compound	symmetry	case	measured	functional	remark	result
NiPtTi2Si2	P21/m, No. 11	-	-	GGA-PBEsol	-	volume 13.7 Å³/atom
W3Pt	Pm-3m	on the lattice of Fe3Pt	-	GGA-PBE	-	computed band gap 0.00 eV
SnSi4C5	P3m1, No. 156	-	-	GGA-PBEsol	-	volume 11.4 Å³/atom
MoLaCsO5	P4/nmm, No. 129	pressure: 9 GPa	-	GGA-PBE	doubtful	hole mass (harmonic mean over directions) 2.671 m_e
Sn2NCl	R-3m, No. 166	-	-	LDA	-	lowest optical phonon at the zone centre (negative if imaginary) 73.70 cm⁻¹
Al2Ca3N4	C2/c, No. 15	-	-	GGA-PBE	-	hole mass (harmonic mean over directions) 0.791 m_e
Ta6AuCu	Pm-3	-	-	SevenNet-l3i5 (machine-learned potential)	-	shear modulus (Hill average) 49.04 GPa; Young's modulus (Hill average) 135.4 GPa; elastic constant C11 297.0 GPa; elastic constant C12 135.5 GPa; elastic constant C44 34.71 GPa
ZrPbO3	P4mm, No. 99	(100) plane strained biaxially by +0.75%	-	GGA-PBE	-	computed band gap 2.21 eV
ZnBeO2	P3m1, No. 156	-	-	r2SCAN+D3(BJ)	-	volume 9.2 Å³/atom
V2Se3S	-	isolated sheet	-	GGA-PBE	-	mean distance to the nearest neighbour 2.440 Å; height between the outermost atoms 3.210 Å; lattice constant a 6.622 Å; mean distance from the V site to its 6 nearest neighbours 2.464 Å
NiCo	Imma, No. 74	-	NiCo (Fm-3m): ordered moment = 1.8 μB (for Co, neutron diffraction)	GGA-PBEsol	-	density of states within about 0.4 eV of the Fermi level 1.187 states/eV per atom; spin polarisation near the Fermi level -67.83 %; largest spin moment on one atom 1.634 μB; energy relative to the R-3m order -0.512 meV/atom
Hg2Th	P63/mmc, No. 194	-3.6% (10-10) biaxial strain, out-of-plane dimension fixed	-	r²SCAN	-	lowest optical phonon at the zone centre (negative if imaginary) 62.49 cm⁻¹
Co3Ta	R-3m, No. 166	under uniaxial strain of +4.5% in the [0001] direction	unstrained Co3Ta (α, Cu3Au type, Pm-3m): density = 12.25 g/cm³ (X-ray density, metastable phase, X-ray diffraction); unstrained Co3Ta (R-3m): a = 5.186, c = 18.87 Å (diffraction)	GGA-PBE	-	lattice constant a 5.106 Å; lattice constant c 19.58 Å; density 12.09 g/cm³; mean distance to the nearest neighbour 2.491 Å; shortest distance from Co to its first shell of neighbours 2.428 Å; longest distance from Co to its first shell of neighbours 2.687 Å
BaSrTi2O6	Pmm2	at 3 GPa	BaSrTi2O6 (alloy, Pm-3m): smallest direct gap = 3.96 eV (film, optical transmittance)	LDA	doubtful	computed smallest direct gap 2.046 eV
GaIn3TeSe3	Pm, No. 6	-	-	PBE0@PBE	-	computed smallest direct gap 1.519 eV
VNbTiN3	C2/c, No. 15	-	-	GGA-PBE	-	density 6.616 g/cm³; mean distance to the nearest neighbour 2.096 Å; lattice constant a 5.269 Å; lattice constant b 9.029 Å; lattice constant c 5.213 Å; β of the conventional cell 108.8 °